Calculated properties

DFT-PBEsol predicts that FeCoPt [P3m1, No. 156] (on the lattice of FeCoNi) has a magnetic moment per atom of 0.9 μB/atom.
DFT-PBEsol predicts that RuFeGa2 [P4/mmm, No. 123] (at 6 GPa) has a theoretical bandgap of 0.0 eV.
PET-OMat-S (machine-learned potential) gives MgCd2STe2 [Imm2, No. 44] (+1% biaxial strain in the (100) plane) an E_strain of 1.219 meV per atom and a ⟨σ∥⟩ (tension positive) of 0.623 GPa.
PW91 gives Sr2GaNbO6 [P4/mmm, No. 123] a theoretical smallest direct gap of 1.374 eV. When Sr2GaNbO6 (I4/m) is measured, the band gap is 3.8 eV (powder, diffuse reflectance).
LDA (VWN) predicts that HfVO4 [P4/mmm] has a density of states within about 0.2 eV of the Fermi energy of 0.428 states/eV per atom, a near-EF spin polarization of 100 % and a largest local magnetic moment (spin contribution) of 1.005 μ_B.
DFT-PBEsol predicts that Hf2TiNbN4 [Cmmm] (+1% biaxial strain in the (001) plane) has a volume per atom of 11 Å3/atom.
DFT-PBEsol gives TaTi2C2N [P-3m1, No. 164] a volume per atom of 10 Å3/atom.
optB86b-vdW+U predicts that TiSe2O6 [P21/c, No. 14] has a theoretical smallest direct gap of 2.897 eV.
DFT (LDA) predicts that CoAl3 [P4/mmm, No. 123] (remark: without LO-TO splitting) has a highest optical phonon frequency at Γ of 321 cm⁻¹.
PET-MAD-S 1.6 (machine-learned potential) predicts that InAl2PAs2 [Imm2] (-1.2% biaxial strain in the (010) plane) has an E_strain of 2.887 meV per atom and a ⟨σ∥⟩ (tension positive) of -1.655 GPa.
PET-MAD-S 1.6 (machine-learned potential) predicts that Li2AgAl [Fm-3m, No. 225] (on the lattice of Li2AgSn) (remark: without LO-TO splitting) has a highest optical phonon frequency at Γ of 345 cm⁻¹.
WC predicts that hexagonal CrSi2 has a volume per atom of 12 Å3/atom. Measurements on CrSi2 (P6422) find a volume of 12.02 Å³/atom (diffraction).
DFT-PBEsol predicts that rock salt TiC has a volume per atom of 10 Å3/atom. As measured, TiC (Fm-3m) has a volume of 10.13 Å³/atom (diffraction).
MACE-MPA-0+D3(BJ) (machine-learned potential) predicts that GaP [R-3m] (+0.5% biaxial strain in the (11-20) plane) has a volume per atom of 20 Å3/atom. In experiments on unstrained GaP (F-43m), the volume is 20.24 Å³/atom (diffraction).
DFT-PBEsol predicts that Au2In2SeS3 [C2, No. 5] has a GH of 14.58 GPa, a Young's modulus E in the Hill approximation of 38.15 GPa, a VRH Poisson's ratio of 0.308, a longitudinal wave velocity of the polycrystalline aggregate of 2.745 km/s and a polycrystalline transverse sound velocity of 1.447 km/s.
DFT-PBE predicts that NbVN2 [Pmm2] (+1.6% biaxial strain in the (001) plane, other dimensions held) has a wavenumber of the lowest-lying optical phonon at the Brillouin zone centre (negative if imaginary) of 249.0 cm⁻¹.